SnSi2Ge3 (P3m1), +2% uniaxial strain along [0001] by GFN1-xTB (tight binding) → volume 25 Å3/atom
ZnO (F-43m), +2% biaxial strain in the (111) plane, other dimensions held by PBE (remark: doubtful) → total energy per atom referenced to zero strain 7.184 meV atom⁻¹
tetragonal hafnium dioxide, -2% biaxial strain in the (001) plane by PW91 → volume 11 Å3/atom [observed: unstrained HfO2 (P21/c): volume 11.53 Å³/atom (diffraction)]
CoNiI4 (C2/m), +3% biaxial strain in the (100) plane by rev-vdW-DF2 → longest Co–X distance (X = first-shell neighbor) 2.714 Å, out-of-plane strain normal to (100) -1.689 %
Mg4ZrSnSi2N8 (P1), on the lattice of Mg4SnGeSi2N8 by PBE → mean distance to the closest neighbouring atom 1.890 Å, mean distance between the zirconium site and the 4 closest atoms 2.052 Å
plumbous oxide, nanosheet, on the lattice of SnO by HSE06 → calculated electronic band gap 3.8 eV
GeSc2Se2Te2 (Imm2) by PBE → volume 27 Å3/atom
zincblende SnSi by PET-MAD-S 1.6+D3(BJ) (machine-learned potential) (remark: without LO-TO splitting) → highest phonon wavenumber at q = 0 (without LO–TO splitting) 343 cm-1
Al4SbPS3 (P-6m2), on the lattice of Al4AsPS3 by r2SCAN → calculated electronic band gap 0.0 eV
NbMo2WSe8 (Pmm2), +1.5% biaxial strain in the (010) plane, other dimensions held by rVV10 → density of states N(E) averaged over approximately EF ± 0.4 eV 0.366 states/eV per atom, total energy per atom referenced to zero strain 5.878 meV atom⁻¹, mean in-plane stress (negative in compression) 2.768 GPa
Heusler Co2FeSn (Fm-3m) by PBEsol → ΔEf 0.0 eV per atom
BaPb2As2O8 (P1) by SevenNet-l3i5 (machine-learned potential) → volume 16 Å3/atom
HfTaSi (Pnma) by SevenNet-l3i5 (machine-learned potential) → ΔEf -0.7 eV per atom
AuNi2 (I4/mmm), spins alternating (110) planes by PBE → total magnetic moment per atom 0.0 μB per atom
Mo3ReS8 (Pmm2), +2% biaxial strain in the (010) plane by GFN1-xTB (tight binding) (remark: doubtful: it relaxed to a cell whose proportions differ from the given one's by over 8%) → density of states N(E) averaged over approximately EF ± 0.4 eV 0.232 states/eV per atom, total energy per atom referenced to zero strain 7.669 meV atom⁻¹, mean in-plane stress (negative in compression) 3.408 GPa
Si2GeO6 (C222), +1% biaxial strain in the (001) plane by LDA → longest Si–X distance (X = first-shell neighbor) 1.614 Å, out-of-plane strain normal to (001) -1.279 %